Calculated properties

Q: What does r2SCAN give for the (010) surface of AuNi₃Sn₃ in Cm (4.0 Å film)?
A: The calculated band gap is 0.00 eV.

Task: estimate the PBEsol result for the (010) surface of Ba₃Au₄Cu₂ in C2/m (9.2 Å film).
Answer: calculated band gap 0.00 eV

Task: estimate the HISS result for the (311) surface of L12-ordered CrPt₃ (4.7 Å film).
Answer: calculated band gap 0.00 eV

Q: What does HSE06 give for Cs2AlGaC4O12 in P-1?
A: The calculated band gap is 6.12 eV.

Q: What does vdW-DF give for Mn₂PtCu in F222 (remark: not the ground state)?
A: The calculated band gap is 0.00 eV.

Task: estimate the GW (G0W0@r2SCAN) result for MgAgInTe₃ in P1.
Answer: calculated band gap 1.30 eV

Task: estimate the HSE06 result for spodumene (LiAlSi₂O₆).
Answer: calculated band gap 7.53 eV

Q: What does HSE06 give for the (100) surface of SrMg₂PtIn in I4mm (13.1 Å film)?
A: The calculated band gap is 0.00 eV.

Task: estimate the r2SCAN result for the (11-20) surface of Hf3ZrBi2As2 in P3m1 (3.9 Å film).
Answer: calculated band gap 0.00 eV

Q: What does BEEF-vdW give for the (001) surface of Co₂PtNi₈ in C2/m (16.1 Å film)?
A: The calculated band gap is 0.00 eV.

Q: What does vdW-DF2 give for the (010) surface of AuSnSbTe₃ in P2₁/m (4.3 Å film)?
A: The calculated band gap is 0.71 eV.

Task: estimate the HISS result for the (010) surface of In4GaPSb4 in Cm (4.5 Å film).
Answer: calculated band gap 1.90 eV

Task: estimate the HSE06 result for the (101) surface of Hf₂Ge in I4/mcm (10.2 Å film).
Answer: calculated band gap 0.00 eV
In experiments on bulk Hf2Ge (I4/mcm), the band gap is 0 eV (metallic, no gap).

Task: estimate the HSE06 result for Ca₂Sn₂AsP in P4mm.
Answer: calculated band gap 0.00 eV

Q: What does HSE06+D3 give for a two-dimensional crystal of silicon monotelluride in Cmc2₁ (3 layers)?
A: The calculated band gap is 1.10 eV.
In experiments on bulk SiTe (amorphous), the optical gap is 1.24 eV (mobility edge to mobility edge transition, pump-probe reflectivity).

Task: estimate the HSE06 result for Ta4IrCo in P4/mcc.
Answer: calculated band gap 0.00 eV